First-principles data

compound	symmetry	case	method	remark	theoretical band gap [eV]	experimental value
fluorite-type O2Sn	-	-	PBEsol	doubtful: the gap is so narrow that the bands may be crossed or inverted	0.10	O2Sn (phase not stated): band gap 3.5 eV (approximate value, undoped n-type)
MgZnSe2 (magnesium zinc selenide)	Cm, monoclinic	biaxial ε_∥ = +1.6%, (100) plane	HSE06@PBE	-	2.78	-
Na3GdBr6 (sodium gadolinium bromide)	R3, rhombohedral	ε = +1.5% along [0001], all other strain components zero	HSEsol	-	5.44	-
tetragonal PbTiO3	P4mm	+1.5% biaxial strain in the (001) plane, other dimensions held	PBEsol	-	1.68	-
BaHfO9Si3	P-6c2, hexagonal	biaxial ε_∥ = +0.8%, (0001) plane	HSE06@PBE	-	6.41	-
ReO3-type O3W	-	ε = +2% along [001], all other strain components zero	GLLB-SC	-	2.02	unstrained O3W (P21/c): band gap 2.7 eV
Al4P3Sb	R3m, rhombohedral	-2% [0001] uniaxial strain	r²SCAN	-	0.44	-
Ti	Fm-3m, cubic	-	r²SCAN	-	0.00	Ti (P63/mmc): band gap 0 eV (a metal, no gap)